Simulation summary

When monoclinic Hg₃ZnBeTe₅ (Pm) is calculated with r2SCAN, the onset energy of strong light absorption (abs. coeff. 10/μm) is 1.844 eV, the 589 nm reflectivity is 37.38 %, the real refractive index (589 nm) is 3.809, the k (589 nm) is 1.099, the real refractive index (193 nm) is 1.506 and the k (193 nm) is 2.286. When orthorhombic PbGe₂Si₅ (Fmm2) is calculated with optB88-vdW, the onset energy of strong light absorption (abs. coeff. 10/μm) is 1.410 eV, the 589 nm reflectivity is 48.19 %, the real refractive index (589 nm) is 4.712, the k (589 nm) is 1.937, the real refractive index (193 nm) is 0.771 and the k (193 nm) is 2.375. We ran r2SCAN on rhombohedral Sb₄SiSe₂S₆ (R3m) and found that its onset energy of strong light absorption (abs. coeff. 10/μm) is 1.949 eV, its 589 nm reflectivity is 35.98 %, its real refractive index (589 nm) is 3.916, its k (589 nm) is 0.549, its real refractive index (193 nm) is 1.212 and its k (193 nm) is 1.857. When triclinic GaAgP₂Se₅S (P1) is calculated with r²SCAN+D3(BJ), the onset energy of strong light absorption (abs. coeff. 10/μm) is 2.413 eV, the 589 nm reflectivity is 29.52 %, the real refractive index (589 nm) is 3.363, the k (589 nm) is 0.227, the real refractive index (193 nm) is 2.460 and the k (193 nm) is 1.819. We ran r2SCAN on monoclinic MgAs₃P (Pc) and found that its onset energy of strong light absorption (abs. coeff. 10/μm) is 1.974 eV, its 589 nm reflectivity is 36.07 %, its real refractive index (589 nm) is 3.925, its k (589 nm) is 0.550, its real refractive index (193 nm) is 1.685 and its k (193 nm) is 2.563. When monoclinic InAlGaN₃ (Cc) is calculated with LAK, the onset energy of strong light absorption (abs. coeff. 10/μm) is 3.616 eV, the 589 nm reflectivity is 17.51 %, the real refractive index (589 nm) is 2.439, the k (589 nm) is 0.021, the real refractive index (193 nm) is 2.610 and the k (193 nm) is 1.054. We ran HSE06 on monoclinic RhCoAs₂S₂ (P2₁) and found that its onset energy of strong light absorption (abs. coeff. 10/μm) is 2.331 eV, its 589 nm reflectivity is 39.86 %, its real refractive index (589 nm) is 4.425, its k (589 nm) is 0.024, its real refractive index (193 nm) is 2.130 and its k (193 nm) is 2.427. When cubic Mg₂NH (Fd3̄m) is calculated with SCAN+rVV10, the onset energy of strong light absorption (abs. coeff. 10/μm) is 3.397 eV, the 589 nm reflectivity is 17.20 %, the real refractive index (589 nm) is 2.414, the k (589 nm) is 0.085, the real refractive index (193 nm) is 1.825 and the k (193 nm) is 1.470. When ZnAs2 (Pna21) is calculated with r2SCAN, the onset energy of strong light absorption (abs. coeff. 10/μm) is 1.883 eV, the 589 nm reflectivity is 38.78 %, the real refractive index (589 nm) is 4.165, the k (589 nm) is 0.732, the real refractive index (193 nm) is 1.599 and the k (193 nm) is 2.492. When tetragonal BiNa₃O₄ (I4/mmm) is calculated with DD-r²SCANH, the onset energy of strong light absorption (abs. coeff. 10/μm) is 3.343 eV, the 589 nm reflectivity is 12.30 %, the real refractive index (589 nm) is 2.080, the k (589 nm) is 0.000, the real refractive index (193 nm) is 2.462 and the k (193 nm) is 1.056. When CdO (Pm-3n) is calculated with PBEsol, the onset energy of strong light absorption (abs. coeff. 10/μm) is 1.835 eV, the 589 nm reflectivity is 14.66 %, the real refractive index (589 nm) is 2.051, the k (589 nm) is 0.552, the real refractive index (193 nm) is 1.796 and the k (193 nm) is 0.566. As measured, CdO (Fm-3m) has a refractive index of 2.55 (at 589 nm). When SnC6Si (I-4) is calculated with HSE06, the onset energy of strong light absorption (abs. coeff. 10/μm) is 4.505 eV, the 589 nm reflectivity is 21.71 %, the real refractive index (589 nm) is 2.745, the k (589 nm) is 0.000, the real refractive index (193 nm) is 3.494 and the k (193 nm) is 1.057. When HfZr2TiSi4O16 (P-4m2) is calculated with HSEsol, the onset energy of strong light absorption (abs. coeff. 10/μm) is 4.686 eV, the 589 nm reflectivity is 10.58 %, the real refractive index (589 nm) is 1.964, the k (589 nm) is 0.000, the real refractive index (193 nm) is 2.114 and the k (193 nm) is 0.332. We ran Hartree-Fock on orthorhombic La₂SSe₂ (Cmcm) and found that its onset energy of strong light absorption (abs. coeff. 10/μm) is 8.132 eV, its 589 nm reflectivity is 12.89 %, its real refractive index (589 nm) is 2.120, its k (589 nm) is 0.000, its real refractive index (193 nm) is 2.450 and its k (193 nm) is 0.000. When ullmannite-type IrSbSe (P2₁3) is calculated with HSEsol, the onset energy of strong light absorption (abs. coeff. 10/μm) is 2.304 eV, the 589 nm reflectivity is 43.13 %, the real refractive index (589 nm) is 4.820, the k (589 nm) is 0.179, the real refractive index (193 nm) is 1.918 and the k (193 nm) is 2.554. When MgO is calculated with WC, the onset energy of strong light absorption (abs. coeff. 10/μm) is 5.484 eV, the 589 nm reflectivity is 8.281 %, the real refractive index (589 nm) is 1.808, the k (589 nm) is 0.000, the real refractive index (193 nm) is 2.062 and the k (193 nm) is 0.256. As measured, it has a refractive index of 1.74 (periclase, visible light). When triclinic AlGaInAsSb₂ (P1) is calculated with HSE12, the onset energy of strong light absorption (abs. coeff. 10/μm) is 2.289 eV, the 589 nm reflectivity is 35.86 %, the real refractive index (589 nm) is 3.964, the k (589 nm) is 0.281, the real refractive index (193 nm) is 1.203 and the k (193 nm) is 2.649. We ran HSE06 on Zn2SnSiN4 (Pmn21) and found that its onset energy of strong light absorption (abs. coeff. 10/μm) is 4.259 eV, its 589 nm reflectivity is 15.69 %, its real refractive index (589 nm) is 2.312, its k (589 nm) is 0.000, its real refractive index (193 nm) is 2.752 and its k (193 nm) is 0.690. When triclinic In₂AlGa₃Sb₃As₃ (P1) is calculated with TASK, the onset energy of strong light absorption (abs. coeff. 10/μm) is 2.196 eV, the 589 nm reflectivity is 32.60 %, the real refractive index (589 nm) is 3.610, the k (589 nm) is 0.414, the real refractive index (193 nm) is 1.436 and the k (193 nm) is 2.530. When Fe2SiGe7As3P5 (P1) is calculated with r²SCAN+rVV10, the onset energy of strong light absorption (abs. coeff. 10/μm) is 1.789 eV, the 589 nm reflectivity is 47.56 %, the real refractive index (589 nm) is 5.255, the k (589 nm) is 0.980, the real refractive index (193 nm) is 1.433 and the k (193 nm) is 3.021. When tetragonal ordered Si₀.₅Ge₀.₅O₂ (I4̄) is calculated with RS-DDH, the onset energy of strong light absorption (abs. coeff. 10/μm) is 10.07 eV, the 589 nm reflectivity is 3.295 %, the real refractive index (589 nm) is 1.444, the k (589 nm) is 0.000, the real refractive index (193 nm) is 1.514 and the k (193 nm) is 0.000. We ran DD-RSH-CAM on tetragonal NbLuO₄ (I4₁/amd) and found that its onset energy of strong light absorption (abs. coeff. 10/μm) is 7.903 eV, its 589 nm reflectivity is 9.489 %, its real refractive index (589 nm) is 1.890, its k (589 nm) is 0.000, its real refractive index (193 nm) is 2.193 and its k (193 nm) is 0.000. We ran HSE06 on Ag3TeSe2SF (Cm) and found that its onset energy of strong light absorption (abs. coeff. 10/μm) is 2.492 eV, its 589 nm reflectivity is 20.96 %, its real refractive index (589 nm) is 2.689, its k (589 nm) is 0.017, its real refractive index (193 nm) is 1.983 and its k (193 nm) is 1.110. We ran HSE06 on triclinic ordered ZrMo₀.₅W₁.₅O₈ (P1) and found that its onset energy of strong light absorption (abs. coeff. 10/μm) is 4.955 eV, its 589 nm reflectivity is 13.96 %, its real refractive index (589 nm) is 2.193, its k (589 nm) is 0.000, its real refractive index (193 nm) is 2.703 and its k (193 nm) is 1.246. When tetragonal ordered Cs₁.₅K₀.₅TeCl₄I₂ (P4̄m2) is calculated with RS-DDH, the onset energy of strong light absorption (abs. coeff. 10/μm) is 3.731 eV, the 589 nm reflectivity is 12.52 %, the real refractive index (589 nm) is 2.095, the k (589 nm) is 0.000, the real refractive index (193 nm) is 1.612 and the k (193 nm) is 1.053. When monoclinic Al₂GaN₃ (Cc) is calculated with LAK, the onset energy of strong light absorption (abs. coeff. 10/μm) is 5.463 eV, the 589 nm reflectivity is 12.54 %, the real refractive index (589 nm) is 2.097, the k (589 nm) is 0.000, the real refractive index (193 nm) is 2.763 and the k (193 nm) is 0.347. Experiment gives Al2GaN3 (alloy, P63mc) a refractive index of 2.176 (film, in the basal plane, prism coupling at 632.8 nm). When Ga3NP2 (I-4m2) is calculated with HSE06, the onset energy of strong light absorption (abs. coeff. 10/μm) is 2.686 eV, the 589 nm reflectivity is 26.81 %, the real refractive index (589 nm) is 3.139, the k (589 nm) is 0.159, the real refractive index (193 nm) is 2.606 and the k (193 nm) is 2.883. We ran mBEEF on cubic SnFe₂Zr (Fm3̄m) and found that its onset energy of strong light absorption (abs. coeff. 10/μm) is 1.390 eV, its 589 nm reflectivity is 57.73 %, its real refractive index (589 nm) is 5.362, its k (589 nm) is 3.204, its real refractive index (193 nm) is 1.886 and its k (193 nm) is 2.341. We ran PBE0 on monoclinic ordered Cs₁.₅Rb₀.₅LiSb (Pm) and found that its onset energy of strong light absorption (abs. coeff. 10/μm) is 2.760 eV, its 589 nm reflectivity is 20.87 %, its real refractive index (589 nm) is 2.682, its k (589 nm) is 0.002, its real refractive index (193 nm) is 1.096 and its k (193 nm) is 1.046. We ran HSE06 on Au2CuAgS8 (P2) and found that its onset energy of strong light absorption (abs. coeff. 10/μm) is 1.618 eV, its 589 nm reflectivity is 39.89 %, its k (589 nm) is 1.817, its real refractive index (193 nm) is 2.127 and its k (193 nm) is 1.343. We ran PBE0 on monoclinic Al₂AsN (Cm) and found that its onset energy of strong light absorption (abs. coeff. 10/μm) is 3.987 eV, its 589 nm reflectivity is 21.29 %, its real refractive index (589 nm) is 2.713, its k (589 nm) is 0.000, its real refractive index (193 nm) is 2.674 and its k (193 nm) is 2.256. We ran r2SCAN on orthorhombic InZnNO (Pca2₁) and found that its onset energy of strong light absorption (abs. coeff. 10/μm) is 2.204 eV, its 589 nm reflectivity is 17.47 %, its real refractive index (589 nm) is 2.337, its k (589 nm) is 0.437, its real refractive index (193 nm) is 2.090 and its k (193 nm) is 0.960.